L10 CoPt (P4/mmm, no. 123), at a pressure of 1.5 GPa / r²SCAN / N(E) within ~0.2 eV of E_F 0.736 states/eV per atom / Fermi-surface average of v_F 4.635 10⁵ m/s / degree of spin polarisation around E_F -59.45 % / max. atomic spin moment m_s 2.146 μB; vs experiment: CoPt (P4/mmm): ordered moment 1.7 μB (for Co, on a powder)
AgZn (P4/mmm, no. 123) / PBE / N(E) within ~0.2 eV of E_F 0.251 states/eV per atom
SrTaNb2O6 (Amm2, no. 38), -1.6% axial strain in the [001] direction / PBE / N(E) within ~0.2 eV of E_F 0.311 states/eV per atom
SnSeTe (P3m1), on the lattice of PtSeTe / r²SCAN+rVV10 / N(E) within ~0.2 eV of E_F 0.359 states/eV per atom / Fermi-surface average of v_F 8.487 10⁵ m/s / Voigt–Reuss–Hill shear modulus 12.85 GPa / Hill-averaged Young's modulus 37.33 GPa / elastic constant C11 163.4 GPa / elastic constant C12 101.0 GPa
LiTiAg2 (Fm-3m, no. 225) / PBEsol / N(E) within ~0.2 eV of E_F 0.994 states/eV per atom / Fermi-surface average of v_F 2.958 10⁵ m/s
Ag3AuCu2Sn2 (Pm) / PBE+D3 / N(E) within ~0.2 eV of E_F 0.264 states/eV per atom
Al2SbP (P-6m2, no. 187) / PBE+D3(BJ) (remark: doubtful) / N(E) within ~0.2 eV of E_F 0.373 states/eV per atom
TiWMoC2 (R3m, no. 160) / r²SCAN / N(E) within ~0.2 eV of E_F 0.650 states/eV per atom
Ti2P3I3 (Pm, no. 6), at the lattice parameters of Hf2P3I3 / MS2 (remark: doubtful) / N(E) within ~0.2 eV of E_F 0.307 states/eV per atom
L21 MnNi2Ge / PBE / N(E) within ~0.2 eV of E_F 0.668 states/eV per atom / Fermi-surface average of v_F 4.023 10⁵ m/s / degree of spin polarisation around E_F -25.50 % / max. atomic spin moment m_s 3.269 μB
CoPt2Cu (P-6m2, no. 187) / PBEsol / N(E) within ~0.2 eV of E_F 0.959 states/eV per atom / Fermi-surface average of v_F 3.751 10⁵ m/s / degree of spin polarisation around E_F -60.28 % / max. atomic spin moment m_s 1.977 μB
lanthanum iron oxide (R-3c, no. 167), initial space group R-3c / PBEsol / N(E) within ~0.2 eV of E_F 0.490 states/eV per atom / degree of spin polarisation around E_F -64.12 % / max. atomic spin moment m_s 2.532 μB; vs experiment: LaFeO3 (orthorhombic perovskite, Pnma): ordered moment 4.6 μB (for Fe)